DFT results

Crystal, Space group, System, Method, Remark, Atomic volume [Å³ per atom], experiment
TiW3, Immm, -, PET-OMAD-S (machine-learned potential), -, 15.6, -
Mo4NiTi5, P4/mmm, -, DFT (PBEsol), -, 14.9, -
Pd2AgSn, P4/mmm, -, PET-OMat-S (machine-learned potential), -, 17.3, -
AsBrTe, P3m1, -, r²SCAN+D3(BJ), -, 28.7, -
CdS, P63mc, -, Stillinger-Weber (force field), -, 24.8, CdS (F-43m): volume 24.81 Å³/atom (diffraction)
Ga6NP5, P3m1, +1% biaxial strain in the (0001) plane, DFT (r2SCAN), -, 19.0, -
Sn3Si, Imm2, -, GFN1-xTB (tight binding), -, 29.2, -
Hg5STe4, Imm2, +1% biaxial strain in the (010) plane, DFT (PBEsol), -, 33.0, -
Mo15Se19Sn2, R-3c, -2% biaxial strain in the (0001) plane, CAM-B3LYP, -, 22.7, -
O30W6Zr7, P3, -, r²SCAN+rVV10, -, 13.7, -
Ga4Mg3Pt2, C2/m, -, PET-OMat-S (machine-learned potential), -, 17.3, -
CdHg3S4, R3m, -, Stillinger-Weber (force field), -, 25.1, -
CaFe2BiO6, R3, spins ferromagnetic, DFT (PBEsol), doubtful, 10.8, -
27H-CSi, -, +1% biaxial strain in the (0001) plane, Tersoff (force field), -, 10.0, unstrained CSi (R3m): volume 10.33 Å³/atom (diffraction)
MnSrZn3, Pm-3m, -, hybrid DFT (HSE06), not the ground state, 24.8, -
Al3GaLa2Pd4, P-4m2, -, MS-PBEl, -, 19.6, -